Simulation summary

r²SCANh predicts that MgZn₂O₃ (P3m1) has a calculated widest gap near the Fermi level of 2.501 eV and a calculated gap between filled and empty levels of 2.501 eV. When MgZn2O3 (alloy, P63mc) is measured, the band gap is 3.99 eV (film, optical transmission).
HSE06@PBE gives O-site N (N(O)) (4-fold site) in InAlO₃ (R32) (dopant: N, 16.7%) (remark: doubtful) a calculated widest gap near the Fermi level of 1.680 eV.